In₂AlAs₃(100) in I4̄m2, thickness t = 4.2 Å by HSEsol -> calculated band gap 2.2 eV
NaCl-type SnTe(001), thickness t = 16.0 Å by HSEsol -> calculated band gap 0.6 eV [experiment: bulk SnTe (rock salt, Fm-3m): band gap 0.18 eV]
CuPt-type InGaP₂(112̄0), thickness t = 8.1 Å by MS2 -> calculated band gap 1.6 eV [experiment: bulk InGaP2 (CuPt-ordered, R3m): band gap 1.8 eV (298 K, spontaneously ordered sample, approximate value)]
beta-TaNO(001) in P2₁/c, thickness t = 5.1 Å by r2SCAN -> calculated band gap 2.3 eV [experiment: bulk TaNO (P21/c): band gap 2.4 eV]
PbSnS2 in Amm2 by HSE06@PBE -> calculated band gap 1.1 eV [experiment: PbSnS2 (Pnma): optical gap 1.05 eV]
MoP(101̄0) in P6₃/mmc, thickness t = 8.3 Å by LDA -> calculated band gap 0.0 eV [experiment: bulk MoP (P-6m2): band gap 0 eV (a metal, no gap)]
anatase TiO₂(110), thickness t = 6.7 Å by r2SCAN -> calculated band gap 2.6 eV [experiment: bulk TiO2 (I41/amd): band gap 3.4 eV]
AgAu₃In₄N₄I₄ in C2 by PBE -> calculated band gap 0.0 eV
orthorhombic Cu2GeSe3 in Imm2, (100) surface, 8.0 Å film by PBE -> calculated band gap 0.0 eV [experiment: bulk Cu2GeSe3 (Imm2): band gap 0.78 eV (direct)]
Sn2PbSiGe4 in Pm by AM05 -> calculated band gap 0.0 eV
InGaPAs(112̄0) in R3m, thickness t = 8.3 Å by HSE06 -> calculated band gap 1.9 eV
ZrTiO4 in I-4m2, (100) surface, 7.7 Å film by HSE06 -> calculated band gap 4.6 eV [experiment: bulk ZrTiO4 (alloy, Pbcn): band gap 3.65 eV (diffuse reflectance at room temperature)]
MnFePdSi, (110)-oriented film, thickness ≈ 8 Å, Cr substituted for the outermost Fe by r2SCAN -> calculated band gap 0.0 eV
LiNbO3-type LiTaO₃(112̄0), thickness t = 10.3 Å by HSE06@PBE -> calculated band gap 5.3 eV [experiment: bulk LiTaO3 (R3c): band gap 4.6 eV]
MoTeSe in C2/m, sheet, 2 layers by LDA -> calculated band gap 1.0 eV
wurtzite ZnS in P63mc by PBE -> calculated band gap 2.5 eV [experiment: band gap 3.91 eV (2H, 2 K, gap at Gamma)]
chalcopyrite AgAlTe₂ by r2SCAN -> calculated band gap 1.7 eV [experiment: band gap 2.27 eV (300 K, room-temperature measurement quoted from Tell et al.)]
LuNbO₄ in P2/c by r2SCAN -> calculated band gap 3.8 eV
LiFeSSe(112̄0) in P3m1, thickness t = 8.8 Å by r2SCAN (remark: doubtful) -> calculated band gap 0.0 eV
Si by PBEsol -> calculated band gap 0.5 eV [experiment: band gap 1.1 eV (bulk)]
rock-salt CsCl in Fm-3m, (110) surface, 7.5 Å film by PBEsol -> calculated band gap 3.9 eV [experiment: bulk CsCl (Pm-3m): band gap 8.3 eV]
KAg3H2N2 in R3m by r2SCAN -> calculated band gap 0.0 eV
Ga2TeSe in R3m by PBEsol+D3 -> calculated band gap 0.2 eV [experiment: GaTe0.5Se0.5 (alloy, monoclinic, C2/m): band gap 1.8 eV (nanostructure, photoluminescence)]
SiGe(100) in Pnma, 19.6 Å film with H-terminated surfaces by PBE -> calculated band gap 0.4 eV [experiment: Si0.5Ge0.5 (alloy, amorphous): optical gap 1.45 eV (film, hydrogenated a-Si,Ge:H, about 50 at.% Ge, glow discharge, Tauc plot)]